Simulation summary

We ran DFT (PBEsol) on PbCuF4 in C2/m and found that its net magnetization is 0.17 μ_B/atom.

We ran BEEF-vdW on the (101) surface of Fe2CoB2 in P4/mbm (7.6 Å film) and found that its net magnetization is 0.93 μ_B/atom.

When intermetallic RhPtNi2 in P4mm is calculated with DFT (PBEsol) (remark: doubtful), the net magnetization is 0.35 μ_B/atom.

When intermetallic RhNi4 (101) in I4/mmm (d_slab = 10.0 Å) is calculated with r²SCAN+rVV10, the net magnetization is 0.83 μ_B/atom.

When thallium iron bromide (TlFeBr4) in Pnna is calculated with DFT (r2SCAN) (remark: not the ground state), the net magnetization is 0.83 μ_B/atom.

We ran DFT (r2SCAN) on the (10-10) surface of MnFeSi in P-62m (10.9 Å film) and found that its net magnetization is 1.77 μ_B/atom.

When the (10-11) surface plane of iron germanide (Fe3Ge2) in R-3m (d_slab = 4.2 Å) is calculated with DFT (r2SCAN), the net magnetization is 1.55 μ_B/atom.

We ran optB88-vdW on UPtIn in P-62m and found that its net magnetization is 0.72 μ_B/atom. In experiments on it, the saturation moment per atom is 0.0833 μB (Fe2P type, polycrystal, 4.2 K, spontaneous moment).

We ran DFT-LDA on intermetallic HfTaMnAu9 in I4/mmm and found that its net magnetization is 0.38 μ_B/atom.

When a 2D sheet of Pt3Se5Te5V2 in Cm (1 ML) is calculated with rVV10, the net magnetization is 0.13 μ_B/atom.

When intermetallic Ru2Co (11-20) in P-6m2 (d_slab = 4.0 Å) is calculated with HSEsol, the net magnetization is 1.20 μ_B/atom.

When O6RuTeTl in P312 is calculated with hybrid DFT (HSE06), the net magnetization is 0.12 μ_B/atom.

When magnesium copper fluoride (Mg2CuF8) in C2/m is calculated with mTASK, the net magnetization is 0.09 μ_B/atom.

We ran DFT (r2SCAN) on intermetallic RuIrCo4 (010) in Amm2 (d_slab = 3.9 Å) and found that its net magnetization is 1.56 μ_B/atom.

We ran BLYP on intermetallic MnPd3Pt2 in C2 (remark: not the ground state) and found that its net magnetization is 0.77 μ_B/atom.

When intermetallic Fe3CoNi3 (11-20) in R3m (d_slab = 3.7 Å) is calculated with DFT (PBEsol), the net magnetization is 1.78 μ_B/atom.

When intermetallic ScTiCo2 (110) in Fm-3m (d_slab = 6.4 Å) is calculated with optPBE-vdW, the net magnetization is 0.00 μ_B/atom.

We ran AM05 on intermetallic RhPt2Ni5 in I4/mmm and found that its net magnetization is 0.53 μ_B/atom.

We ran PBEsol+SOC on CoPt2 in I41/amd and found that its net magnetization is 0.81 μ_B/atom.

We ran hybrid DFT (HSE06) on intermetallic Fe3CoNi in P4mm and found that its net magnetization is 2.21 μ_B/atom.

We ran DFT (r2SCAN) on MnCo2As2 in P-3m1 and found that its net magnetization is 1.00 μ_B/atom.

We ran PBEsol+SOC on the (110) surface of USb in Pm-3m (13.0 Å film) and found that its net magnetization is 1.30 μ_B/atom.

When the (100) surface plane of potassium gadolinium palladium oxide (KGdPdO3) in C2/m (d_slab = 6.3 Å) is calculated with HSEsol, the net magnetization is 1.17 μ_B/atom.

We ran DFT (PBEsol) on the (100) surface of Mg3Y2Co2 in Cmmm (3.7 Å film) and found that its net magnetization is 0.26 μ_B/atom.

When the (001) surface plane of nickel antimonide (Ni8Sb) in I4/mmm (d_slab = 3.6 Å) is calculated with PBEsol+SOC, the net magnetization is 0.44 μ_B/atom.

When manganese rhodium arsenide (MnRhAs) in P6_3mc is calculated with hybrid DFT (HSE06), the net magnetization is 1.24 μ_B/atom.

We ran hybrid DFT (HSE06) on Co2GeNi2Si3 (110) in Fmm2 (d_slab = 8.8 Å) and found that its net magnetization is 0.26 μ_B/atom.

When the (10-10) surface of BaV2CoO8 in P-3 (4.5 Å film) is calculated with DFT-LDA, the net magnetization is 0.08 μ_B/atom.

When manganese zirconium tungsten oxide (Mn2ZrWO8) in Cmmm is calculated with hybrid DFT (HSE06) (remark: not the ground state), the net magnetization is 0.67 μ_B/atom.

When the (11-20) surface of NaNdSe2 in R-3m (6.3 Å film) is calculated with DFT (PBEsol), the net magnetization is 0.75 μ_B/atom.

When the (110) surface of Fe4Al3Si in P4/mmm (4.0 Å film) is calculated with hybrid DFT (HSE06), the net magnetization is 1.30 μ_B/atom.

When GdMn2Si2 in I4/mmm is calculated with DFT (PBEsol), the net magnetization is 2.07 μ_B/atom. Experimentally, it has a saturation moment per atom of 0.9 μB (tetragonal ThCr2Si2-type, 5 K, vibrating sample magnetometry).